Computed values

When arsenic-site tin in FeAs2 (Pnnm, #58) (1/16 substitution) is calculated with PBEsol, the lattice parameter a is 5.316 Å, the b is 5.953 Å, the c-axis length is 2.863 Å, the ⟨d⟩ from the doped site to its 4 NNs is 2.537 Å and the ΔV_atom/V_atom is 2.115 %.
When a 2D slab of 1T'-MoTe2 (3-layer) is calculated with r2SCAN, the WF is 4.57 eV. Experiment gives MoTe2 (1T' (monoclinic), P21/m) a work function of 4.5 eV (film, UPS).
We ran r2SCAN on ZrTiInN(11-20) surface (P-6m2, #187) (thickness t = 8.0 Å) and found that its WF is 3.38 eV.
We ran PBEsol on ferroelectric LiNbO3 and found that its average volume per atom is 10.5 Å^3/atom. In experiments on it, the volume is 10.62 Å³/atom (293 K, diffraction).
When indium-site tin in InScZnO4 (R3m, #160) (1/4 substitution) is calculated with PBEsol, the lattice parameter a is 3.403 Å, the c-axis length is 26.51 Å, the ⟨d⟩ from the doped site to its 6 NNs is 2.158 Å and the ΔV_atom/V_atom is 0.966 %.
When SnSi (F-43m, #216) is calculated with WC, the VRH shear modulus G is 37.16 GPa, the isotropic Young's modulus in the Voigt–Reuss–Hill (VRH) scheme is 92.13 GPa, the mixing energy relative to Si and Sn in the Fd-3m structure is 143.3 meV atom⁻¹, the polycrystalline Poisson's ratio ν (Hill average) is 0.240, the longitudinal acoustic velocity (polycrystalline average) is 4.935 km s⁻¹ and the transverse acoustic velocity v_T in polycrystalline form is 2.888 km s⁻¹.
We ran mBJ on Al2Se3 (R3, #146) and found that its calculated maximum bandgap in the neighbourhood of the Fermi energy is 1.815 eV and its calculated HOMO-LUMO gap is 1.815 eV. Measurements on Al2Se3 (defect wurtzite, P63mc) find a band gap of 3.1 eV (300 K).
We ran MACE-MPA-0 (machine-learned potential) on a neutral In vacancy in Y3InN4 (Cmmm) (32-atom cell, from the pure elements) and found that its ΔE_f is 3.00 eV.
When Rb5H4Cl(001) surface (I4/mmm, #139) (thickness t = 9.3 Å) is calculated with r2SCAN (remark: doubtful: it includes the strain energy of another functional's geometry), the γ_surf is 0.12 J m⁻².
We ran r2SCAN on a neutral Y vacancy in LaYAl2O6 (Imm2) (40-atom cell) and found that its net spin magnetisation per cell is 3 Bohr magnetons and its largest local spin magnetic moment μ_spin is 0.410 Bohr magnetons.
When La2Pt2BiSb (P-4m2, #115) is calculated with LDA, the average volume per atom is 25.9 Å^3/atom.
We ran vdW-DF-cx on Mg4ZnS5(100) surface (C2/m, #12) (thickness t = 15.9 Å) and found that its calculated direct band gap is 1.342 eV.
When WC-type TaC(11-20) surface (thickness t = 10.6 Å) is calculated with PBE (remark: doubtful: it includes the strain energy of another functional's geometry), the γ_surf is 2.58 J m⁻². In the lab, TaC (phase not stated) shows a mean surface energy of 1.29 J/m² (1373 K).
We ran PBE on CoPtAl2 (P4/mmm, #123) and found that its formation energy is -0.77 eV atom⁻¹.
We ran PBEsol on a neutral native nitrogen interstitial in Nb4CN2 (I-4m2, #119) (relative to the pure elements, supercell of 35 atoms) and found that its ΔE_f is -1.77 eV.
When a sheet of VSnSSe3 (Cm) (2 layers) is calculated with PBE+D3(BJ), the mean nearest-neighbour distance is 2.470 Å, the distance between the outermost atomic planes is 8.829 Å and the average interlayer distance d is 5.747 Å.